Computed values

Crystal  Symmetry  System  Theory  Remark  Result  lab value
Na2CdSnCl6  R3  I substituting for Cl (site 1 of 2), 1 in 24  GGA-PBEsol  -  computed widest DOS gap near the Fermi level E_F 2.526 eV; computed energy of the lowest unoccupied state relative to the highest occupied state 2.526 eV  -
Al₄Au₃SnY₂  C222, No. 21  Al-site Hg (HgAl) (site 1 of 3), 1 in 12  r2SCAN+SOC  doubtful: it includes the strain energy of another functional's geometry  ΔE_sub 1.34 eV  -
S₂Ti  P6₃mc, No. 186  atomically thin sheet, 1 layer  rVV10  doubtful: the gap is so narrow that the bands may be crossed or inverted  computed E_g 0.11 eV  S2Ti (P-3m1): band gap = 1.0 eV (film, 1 layer, ARPES)
Ag₃GeSi₂Y₃  P31m, No. 157  Si-site As (AsSi), 1 in 6  r²SCAN  -  D(E) averaged from about 0.4 eV below to about 0.4 eV above E_F 0.192 states/eV per atom  -
BaPtSr  F-43m, No. 216  Pt-site Pd (PdPt), 1 in 8  r²SCAN  -  ΔE_sub 0.82 eV  -
AlB2P3  Pmm2  Ga substituting for Al, 1 in 8  PET-MAD-S 1.6 (machine-learned potential)  -  ΔE_sub 0.09 eV  -
MnPdP  P4/nmm  -  GGA-PBEsol  -  net spin moment 0.61 Bohr magnetons per atom  -
MoO₆Zr₂  C2/m, No. 12  -  MS0  -  reflectance R at λ = 589 nm 17.94 %; 589 nm refractive index 2.462; optical constant k at λ = 589 nm 0.120; 193 nm refractive index 2.396; optical constant k at λ = 193 nm 0.952  -
Al₃PtTi₂  Imma, No. 74  -  GGA-PBEsol  -  D(E) averaged from about 0.4 eV below to about 0.4 eV above E_F 0.632 states/eV per atom  -
Ag2CuAl2  R3m  Pd substituting for Cu, 1 in 7  r²SCAN  -  unit cell dimension a 2.867 Å; cell length c 32.92 Å; ⟨d⟩ from the doped site to its 12 NNs 2.775 Å; volume change per atom 0.566 %  -
SrCu2O2  I41/amd  Pt substituting for Cu, 1 in 12  r²SCAN  -  net spin magnetisation per cell 1 μB; largest atomic spin magnetic moment 0.216 μB  -
TiFePd4  Cmmm  neutral Ti vacancy, 36-atom cell  PBEsol+DMFT  -  largest paramagnetic-state d-shell local moment at long times 2.737 μB; largest instantaneous d-shell magnetic moment 2.876 μB  -
SrCa2Zn2Si2  R-3m  -  r²SCAN  -  D(E) averaged from about 0.2 eV below to about 0.2 eV above E_F 0.340 states/eV per atom  -
GdSi  Pnma, No. 62  (010) surface plane, 3.8 Å film  PBEsol+SOC  -  E_surf 1.32 J m⁻²  -
CuHfNbSi₂  C2/m, No. 12  Nb-site W (WNb), 1 in 6  DFT-LDA  -  D(E) averaged from about 0.4 eV below to about 0.4 eV above E_F 0.313 states/eV per atom  -
GeMg₂O₄  Imma, No. 74  -  HSE  -  formation energy from the elements -2.38 eV atom⁻¹  -
HfSnPtSe6  Cm  sheet, 2 layers  rVV10  -  computed E_g 0.72 eV  -
Ni₇Ti  P-6m2, No. 187  neutral vacant Ni site (VNi) (site 1 of 3), 24-atom cell  GGA-PBEsol  -  average outward movement of the atoms coordinating the defect site -0.018 Å; maximum host-atom displacement 0.027 Å  -
ScNiGa2  Cmcm  (010) surface, 4.7 Å film  GGA-PBEsol  -  E_surf 1.54 J m⁻²  -
CdHgSeTe  P1  Cl substituting for Te (site 2 of 3), 1 in 9  r²SCAN  -  unit cell dimension a 4.533 Å; cell parameter along the b axis 8.937 Å; cell length c 10.08 Å; volume change per atom 0.329 %  -
CrPt2Ni  I-4m2  Au substituting for Ni, 1 in 8  GGA-PBEsol  -  D(E) averaged from about 0.4 eV below to about 0.4 eV above E_F 1.171 states/eV per atom; net spin magnetisation per cell 0.000 μB; largest atomic spin magnetic moment 2.368 μB  -
Mo₇Nb  P4/mmm, No. 123  Nb-site W (WNb), 1 in 4  r²SCAN  -  D(E) averaged from about 0.4 eV below to about 0.4 eV above E_F 0.523 states/eV per atom  -
rhombohedral Al₄C₃  -  Al-site Ag (AgAl) (site 1 of 2), 1 in 16  HSE  -  computed energy of the lowest unoccupied state relative to the highest occupied state 0.000 eV  -
Cs₂F₆FeRb  Fm-3m, No. 225  -  HISS  doubtful  computed widest DOS gap near the Fermi level E_F 6.481 eV  -
BaHfSe₃  Cmcm, No. 63  (110) surface plane, 10.0 Å film  WC  -  computed E_g^dir 1.424 eV  -
Be2SnGeP4  I-4  -  DFT-LDA  doubtful: it includes the strain energy of another functional's geometry  formation energy from the elements -0.24 eV atom⁻¹  -
Al₅Fe  Pmma, No. 51  (001) surface plane, 6.9 Å film  MACE-MPA-0 (machine-learned potential)  -  E_surf 1.10 J m⁻²  -
InPSr  P3m1, No. 156  neutral vacant Sr site (VSr), 27-atom cell, from the pure elements  SevenNet-0+D3(BJ) (machine-learned potential)  -  formation energy 2.37 eV  -
N₆Ta₃TiW₂  P3m1, No. 156  neutral vacant W site (VW) (site 1 of 2), 48-atom cell  N12  -  D(E) averaged from about 0.4 eV below to about 0.4 eV above E_F 0.320 states/eV per atom; net spin magnetisation per cell 0.004 μB; largest atomic spin magnetic moment 0.001 μB  -
LaYBiTe  R3m  (11-20) surface, 6.7 Å film  DFT-LDA  -  work function φ 3.63 eV  -
Hg2SeTe  Pmn21  (110) surface, 4.0 Å film  HSE  -  computed E_g^dir 2.644 eV  -
Ir₈Rh  I4/mmm, No. 139  (100) surface plane, 4.1 Å film  GGA-PBEsol  -  work function φ 4.93 eV  -